First-principles data

At the LDA level, KLi2F3 (Immm) (+1.6% (010) biaxial strain) shows a lowest zone-center optical phonon frequency (negative if imaginary) of 127.3 cm-1.
At the PBEsol level, Al4PAs2Sb (I-42m) (uniaxial strain ε = +2% along [100]) shows a volume of 23.8 Å3/atom.
At the PBEsol level, Ti3NbPd2 (P4/mmm) shows a single-crystal elastic constant C33 of 234.4 GPa, a single-crystal elastic constant C44 of 53.49 GPa, an unscreened plasma energy averaged over polarisation directions of 4.378 eV, an intraband plasma frequency ωp (E ∥ ab) of 4.728 eV, a free-carrier plasma energy in the c direction of 3.576 eV and a direction-averaged ρλ of 8.339 10⁻¹⁶ Ω m².
At the PBEsol level, Na2LaTlI6 (R3) shows a Debye temperature derived from elastic moduli of 87.98 K.
According to HISS+SOC, In2Al4P3Sb3 (P3m1) has a calculated Eg (direct) of 0.254 eV.
In experiments on LuCuSi (P63/mmc), the volume is 17.33 Å³/atom (diffraction). At the PBEsol level, LuCuSi (P63mc) shows a volume of 16.6 Å3/atom.
At the PBEsol+DMFT level, CoAgTe4 (P2/m) shows a largest lasting magnetic moment of any d shell in the paramagnetic regime of 0.123 μB, a largest instantaneous d-electron local moment of 1.353 μB and a quasiparticle mass enhancement factor m*/mb of 1.114.
According to rVV10, Re2STe3 (P-3m1) (remark: doubtful: the cell is unstable against strain in DFT) has a single-crystal elastic constant C11 of 27.95 GPa, a single-crystal elastic constant C12 of 46.52 GPa, a single-crystal elastic constant C13 of 23.85 GPa, a single-crystal elastic constant C33 of 52.07 GPa and a single-crystal elastic constant C44 of 11.17 GPa.
According to PET-MAD-S 1.6+D3(BJ) (machine-learned potential), Ba4Se3Te (I4/mmm) (uniaxial strain ε = +0.5% along [110]) has a volume of 37.7 Å3/atom.
According to r2SCAN, SrAg2Y (Fm-3m) (in the unit cell of SrMg2Y) has an avg. NN distance rNN of 3.456 Å and a ⟨d⟩ from the Ag site to its 8 NNs of 3.456 Å.
At the LDA level, Y2Ru3Ni (R-3m) shows a formation enthalpy of -0.34 eV atom⁻¹.
At the r2SCAN level, Lu3CuO6 (P-1) (+2% uniaxial strain along [100]) shows a lowest zone-center optical phonon frequency (negative if imaginary) of 74.85 cm-1.